First-principles data

Nb2STe3, ultrathin sheet by DFT (PBEsol) => lattice constant a 3.507 Å, lattice constant b 6.155 Å, mean distance to the nearest neighbour 2.599 Å, height between the outermost atoms 3.849 Å, mean distance from S to its 3 nearest neighbours 2.415 Å
silica (space group Pna21), (010) facet, 7.1 Å film by rigid-ion Morse (force field) (remark: doubtful) => surface energy 2.03 J/m² [expt.: SiO2 (phase not stated): mean surface energy = 0.307 J/m² (silica)]
RbLaO2 (space group R-3m), (11-20) facet, 5.6 Å film by DFT (PBE) => ionization potential 2.79 eV
magnesium germanium arsenide (space group Pna21) by SCAN (remark: doubtful: it includes the strain energy of another functional's geometry) => formation energy -0.33 eV per atom
In3GaSe4 (space group I422) by DFT-LDA (remark: doubtful: it includes the strain energy of another functional's geometry) => energy of mixing from InSe and GaSe in the I4/mcm structure 35.86 meV/atom
CoNiSi2 (space group P21), (001) surface, 8.9 Å film by vdW-DF2 (remark: doubtful: it includes the strain energy of another functional's geometry) => surface energy 0.66 J/m²
Ga3Sc2AlP6 (space group P31m) by r²SCAN+rVV10 (remark: doubtful: it includes the strain energy of another functional's geometry) => formation energy -0.67 eV per atom
Zn4Cd4S4Se3Te (space group Pm) by PET-OMAD-S (machine-learned potential) => shear modulus (Hill average) 21.14 GPa, Young's modulus (Hill average) 56.65 GPa, highest zone-centre vibration of the computed cell 302.2 cm⁻¹, energy of mixing from Cd8S4Se3Te and Zn8S4Se3Te in the Pm structure 15.06 meV/atom
aluminum nitride by PET-MAD-S 1.6 (machine-learned potential) => volume 10.4 Å³ per atom [expt.: volume = 10.43 Å³/atom (diffraction)]
BiSb3Se2Te4 (space group Cm), neutral antisite Sb on the Se sublattice (SbSe) (6-fold site), 30-atom cell by PBE+D3(BJ) (remark: doubtful) => net spin moment of the cell 0.322 μB, largest spin moment on one atom 0.026 μB
rutile VO2 (space group P42/mnm) by DFT (PBEsol) => density of states within about 0.2 eV of the Fermi level 0.775 states/eV per atom
MgPbSSe (space group R3m) by PET-OMat-S (machine-learned potential) => formation energy -0.89 eV per atom